We ran HSE06 hybrid DFT on ordered Hf₀.₅Ti₀.₅O₂ (space group I4̄m2, no. 119) and found that its theoretical electronic band gap is 3.65 eV. Experiment gives Hf0.5Ti0.5O2 (orthorhombic, Pbcn) an optical gap of 3.42 eV (nanostructure, nanocrystalline sputtered film, allowed indirect transition, optical transmission).
We ran optB88-vdW on AlCo (space group P4/mmm, no. 123) and found that its theoretical electronic band gap is 0.00 eV. Measurements on AlCo (Pm-3m) find a band gap of 0 eV (metallic, no gap).
When the (001) β-bismuth arsenate surface (film 11.6 angstroms in thickness) is calculated with GGA-PBEsol, the theoretical electronic band gap is 2.54 eV.
We ran GGA-PBEsol on the (001) MgAg₂ surface (space group Cmcm, no. 63) (film 9.5 angstroms in thickness) and found that its theoretical electronic band gap is 0.00 eV.
We ran r²SCANh on HfZrN₂Br₂ (space group Pmm2, no. 25) and found that its theoretical electronic band gap is 3.02 eV.
When the (110) CsCl-type MnRh surface (film 10.6 angstroms in thickness) is calculated with GGA-PBEsol, the theoretical electronic band gap is 0.00 eV.
We ran DFT-LDA on SnHfGeSiO₈ (space group P2, no. 3) and found that its theoretical electronic band gap is 2.08 eV.
We ran HSE06@PBE on a (0001)-oriented surface of hexagonal diamond (carbon) (6.2 Å film with H-terminated surfaces) and found that its theoretical electronic band gap is 3.37 eV. Measurements on bulk C (diamond, Fd-3m) find a band gap of 5.4 eV (298 K).
When rock-salt magnesium sulfide is calculated with HSE06@PBE, the theoretical electronic band gap is 3.88 eV.
We ran GGA-PBE on the (112̄0) HfNbN₂ surface (space group P3̄m1, no. 164) (film 4.5 angstroms in thickness) and found that its theoretical electronic band gap is 0.00 eV.
We ran HSE06@PBE on the (110) lithium tetrafluoroaluminate surface (space group P4̄3m, no. 215) (film 8.8 angstroms in thickness) and found that its theoretical electronic band gap is 8.92 eV.
When the (010) ordered Ta₀.₅Nb₀.₅P surface (space group Imm2, no. 44) (film 6.6 angstroms in thickness) is calculated with HSE06 hybrid DFT, the theoretical electronic band gap is 0.00 eV.
We ran GGA-PBE on a (110) film of Sc₂BC₂ (slab thickness of about 9 Å) and found that its theoretical electronic band gap is 0.00 eV.
We ran r2SCAN meta-GGA on the (010) TiMoP₂ surface (space group Imm2, no. 44) (film 4.9 angstroms in thickness) and found that its theoretical electronic band gap is 0.00 eV.
We ran GGA-PBEsol on the (010) BiSbSeTe₂ surface (space group Cm, no. 8) (film 8.5 angstroms in thickness) and found that its theoretical electronic band gap is 0.41 eV.
We ran HSE06 hybrid DFT on the (110) cubic boron phosphide surface (film 11.2 angstroms in thickness) and found that its theoretical electronic band gap is 1.06 eV. In the lab, bulk BP (zinc blende, F-43m) shows a band gap of 2.0 eV.
When fcc palladium is calculated with MS2, the theoretical electronic band gap is 0.00 eV. As measured, it has a band gap of 0 eV (a metal, no gap).
When a sheet of TiCrS₄ (space group P2/m, no. 10) (2-layer-thick film) is calculated with r2SCAN meta-GGA, the theoretical electronic band gap is 0.00 eV.
When InAlGa₂O₆ (space group R3, no. 146) is calculated with HSE06 hybrid DFT, the theoretical electronic band gap is 4.40 eV.
When the (112̄0) ordered Mg₀.₅Zn₀.₅O surface (space group R3m, no. 160) (film 8.2 angstroms in thickness) is calculated with HSEsol, the theoretical electronic band gap is 3.44 eV. In experiments on Mg0.5Zn0.5O (alloy), the band gap is 4.5 eV (film).
When the (010) Te₂GeO₆ surface (space group P2₁/c, no. 14) (film 6.9 angstroms in thickness) is calculated with HSE06@PBE, the theoretical electronic band gap is 3.73 eV.
We ran DFT-LDA on MgCd2ZnS4 (space group P3m1) and found that its theoretical electronic band gap is 1.66 eV.
When the (001) surface of orthorhombic TiNiSi (space group Pnma) (13.9 Å film) is calculated with DFT-LDA, the theoretical electronic band gap is 0.00 eV.
We ran GGA-PBE on scheelite-type LuVO4 (space group I41/a) and found that its theoretical electronic band gap is 2.46 eV. Measurements on LuVO4 (I41/amd) find a band gap of 3.76 eV (optical absorption).